rhombohedral AgBiO2 (R-3m, no. 166); optB88-vdW; compression modulus: 84 GPa
tetragonal Al4ZnPt (I422, no. 97); PET-OMAD-S (machine-learned potential); compression modulus: 110 GPa
Ti4AlN5 (R-3m); SevenNet-l3i5 (machine-learned potential); compression modulus: 284 GPa
Nb4CrN5 (R-3m); PET-OMat-S (machine-learned potential); compression modulus: 270 GPa
tetragonal PdPt2Fe9 (P4/mmm, no. 123); EAM (force field); compression modulus: 150 GPa
rhombohedral ordered Hg0.2Zn0.8Se0.6Te0.4 (R3m, no. 160); Stillinger-Weber (force field); compression modulus: 68 GPa
cubic ordered AlAs0.75P0.25 (P-43m, no. 215); GFN1-xTB (tight binding); compression modulus: 69 GPa
ZnTe (P6222); DFT-LDA; compression modulus: 71 GPa; vs experimental value: ZnTe (F-43m): bulk modulus 50.9 GPa
tetragonal CrWO6 (P4/mmm, no. 123); GGA-PBEsol; compression modulus: 236 GPa
trigonal SnWS3Se (P3m1, no. 156); PBE+D3(BJ); compression modulus: 48 GPa
In3Pb (Cmmm); WC; compression modulus: 42 GPa
wurtzite GaAs (P63mc, no. 186); GGA-PBEsol; compression modulus: 70 GPa; vs experimental value: GaAs (F-43m): bulk modulus 74.9 GPa (300 K)
rhombohedral Cr7Ta6 (R-3m, no. 166); MACE-MPA-0 (machine-learned potential); compression modulus: 211 GPa
cubic MgS (Fm-3m, no. 225), keeping the MgSe lattice; PBE+SOC; compression modulus: 36 GPa; vs experimental value: MgS (Fm-3m): bulk modulus 78.9 GPa (powder, high-pressure equation of state)
orthorhombic ordered Ta0.5Nb0.5O2 (Cmmm, no. 65); PET-OMat-S (machine-learned potential); compression modulus: 231 GPa
monoclinic CsGeFI2 (Pm, no. 6); PET-MAD-S 1.6 (machine-learned potential); compression modulus: 7 GPa
trigonal HgSiBi2 (P3m1, no. 156); MACE-MPA-0 (machine-learned potential); compression modulus: 28 GPa
Rb2SeBr6 (Fm-3m), on the lattice of K2SeBr6; GGA-PBEsol; compression modulus: 17 GPa
cubic K2S (Fm-3m, no. 225); DFT-LDA; compression modulus: 26 GPa
tetragonal ordered Hf0.5Ti0.5N (P4/nmm, no. 129); PET-MAD-S 1.6 (machine-learned potential); compression modulus: 228 GPa
cubic LuRh2Mn (Fm-3m, no. 225); PET-OMat-S (machine-learned potential); compression modulus: 134 GPa
cubic Fe4ScCa (F-43m, no. 216); MACE-MPA-0 (machine-learned potential); compression modulus: 91 GPa
rutile NiF2 (P42/mnm, no. 136); GGA-PBE; compression modulus: 111 GPa; vs experimental value: bulk modulus 119.7 GPa (single crystal, Voigt-Reuss-Hill average of measured single-crystal constants)
hexagonal PbNi4MgSi2 (P-6m2, no. 187); SevenNet-0 (machine-learned potential) (remark: doubtful: it relaxed to a cell whose proportions differ from the given one's by over 8%); compression modulus: 83 GPa